Cd2ZnCl6 in C2/m, No. 12 by optB88-vdW => electron effective mass 0.37 mₑ
Ge2SiN4 in I-42d, No. 122 by WC (remark: doubtful: it includes the strain energy of another functional's geometry) => E_f -0.54 eV atom⁻¹
MnNi2Zn in Pmmm, No. 47 by PBEsol => E_f -0.19 eV atom⁻¹
HgPtO2 in R-3m by LAK => DOS within ~0.2 eV of E_F 0.830 states/eV per atom, mean carrier speed at the Fermi energy 3.569 10⁵ m/s
HfTaGe2Si2 in C2 by PBEsol => cell volume per atom 15.7 A^3/atom
Si3Ge8C in Pm, No. 6 by PET-OMat-S (machine-learned potential) (remark: without LO-TO splitting) => highest phonon wavenumber at q = 0 (without LO–TO splitting) 574 cm^-1
NaO3F in P213, No. 198 by PBE0@PBE => calculated direct band gap 6.195 eV
ordered Cd0.5Zn0.5Ga2O4 in C2/m, No. 12, biaxially strained by +1% in the (001) plane by GFN1-xTB (tight binding) => cell volume per atom 11.6 A^3/atom
HfMo2C2Si in P3m1, No. 156 by PBE => theoretical density 8.943 g/cc, average nearest-neighbor distance 2.249 Å, lattice parameter along the a axis 3.150 Å, unit-cell parameter c 9.130 Å, average first-shell bond length around the Mo site 2.177 Å
YPaO4 in I41/amd, +4.5% biaxial strain in the (001) plane by PBEsol => hole conductivity effective mass (directional harmonic mean) 1.106 mₑ, strain-induced change in total energy 65.05 meV per atom, direction-averaged in-plane stress σ_ip (positive for tension) 17.23 GPa
ordered GaTe0.5Se0.5 in P-6m2, No. 187, biaxially strained by -1.2% in the (0001) plane by PBE+D3(BJ) => cell volume per atom 26.8 A^3/atom
wurtzite AlP in P63mc by MACE-MPA-0 (machine-learned potential) => cell volume per atom 20.8 A^3/atom
Nb2MoReSeS7, isolated sheet, under an in-plane biaxial strain of +3% by GFN1-xTB (tight binding) => DOS within ~0.2 eV of E_F 0.503 states/eV per atom, strain-induced change in total energy 14.11 meV per atom, mean in-plane stress (σ_xx + σ_yy)/2 (negative in compression) 2.381 N/m
EuGeN2 in P3m1, No. 156 by PBE => cell volume per atom 16.2 A^3/atom
GeSiAs2O in Cc, No. 9 by B3LYP => calculated direct band gap 2.145 eV
SrAl2HfO6 in P-3m1, No. 164 by rSCAN (remark: doubtful: it includes the strain energy of another functional's geometry) => E_f -3.28 eV atom⁻¹
NbWMo in Fmm2, No. 42, biaxially strained by +1.2% in the (001) plane by PET-OMat-S (machine-learned potential) => strain-induced change in total energy 4.894 meV per atom, direction-averaged in-plane stress σ_ip (positive for tension) 3.821 GPa
ScTi3C4 in Cmmm, +3% biaxial strain in the (010) plane by PBEsol => d_max from Sc to its first coordination shell 2.304 Å, perpendicular strain ε_⊥ along the (010) normal -1.309 %
nitratine (nitrate of soda) in R-3c, No. 167, uniaxial [11-20] strain of +0.5% by PBEsol => electron effective mass 2.43 mₑ
AuTe2I in Pmma, No. 51, [010]–[100] shear strain: +4.5% by r2SCAN => average nearest-neighbor distance 2.884 Å, shortest Au–neighbor distance in the first coordination shell 2.704 Å, d_max from Au to its first coordination shell 2.721 Å
ordered Ge0.5Si2.5N4 in Pm, No. 6, biaxially strained by -1.5% in the (100) plane by GFN1-xTB (tight binding) => electron effective mass 0.90 mₑ
zinc-blende BP in F-43m by LDA => cell volume per atom 11.3 A^3/atom; vs experiment: volume = 11.77 Å³/atom (diffraction)
Pd in Fm-3m by PBE => theoretical density 11.53 g/cc, average nearest-neighbor distance 2.788 Å, lattice parameter along the a axis 3.943 Å, mean distance between the palladium site and the 12 closest atoms 2.788 Å; vs experiment: density = 12 g/cm³ (at STP), a = 3.882 Å (fcc, 293 K)
MgZnSnSe4 in I-4 by PBEsol => cell volume per atom 26.4 A^3/atom
CsRbZrF6 in P-3m1, +0.75% uniaxial strain along [1-100] by r2SCAN => lattice parameter along the a axis 6.308 Å, unit-cell parameter c 9.699 Å, theoretical density 4.231 g/cc, average nearest-neighbor distance 2.236 Å, shortest Cs–neighbor distance in the first coordination shell 3.003 Å, d_max from Cs to its first coordination shell 3.231 Å
Cu3Au-type PdCu3, biaxially strained by +2% in the (001) plane by r2SCAN => DOS within ~0.2 eV of E_F 0.344 states/eV per atom, strain-induced change in total energy 3.922 meV per atom, direction-averaged in-plane stress σ_ip (positive for tension) 2.304 GPa
YP (yttrium(III) phosphide) in Fm-3m, No. 225 by PET-MAD-S 1.6 (machine-learned potential) => E_f -1.89 eV atom⁻¹; vs experiment: formation enthalpy = -73.7 kcal/mol (NaCl type)
AlTaO4 (aluminum orthotantalate) in P2/c, No. 13 by PBE (remark: doubtful: it includes the strain energy of another functional's geometry) => total energy with respect to the P-4m2 structure -200.8 meV per atom
MnFeCo3Ni3 in P4mm, No. 99, uniaxial [001] strain of +4.5% by PBEsol => cell volume per atom 10.7 A^3/atom
GeSi3O8 in P312, P312 order with 38% unlike pairs by r2SCAN => E_f -2.68 eV atom⁻¹
Ta2O5 (tantalum(V) oxide) in Pmmn, No. 59, uniaxial [001] strain of -1.5% by PBEsol => electron effective mass 0.40 mₑ
wurtzite lithium fluoride in P63mc, No. 186, biaxially strained by +2% in the (11-20) plane by PBEsol => cell volume per atom 10.2 A^3/atom; vs experiment: unstrained LiF (Fm-3m): volume = 8.17 Å³/atom (diffraction)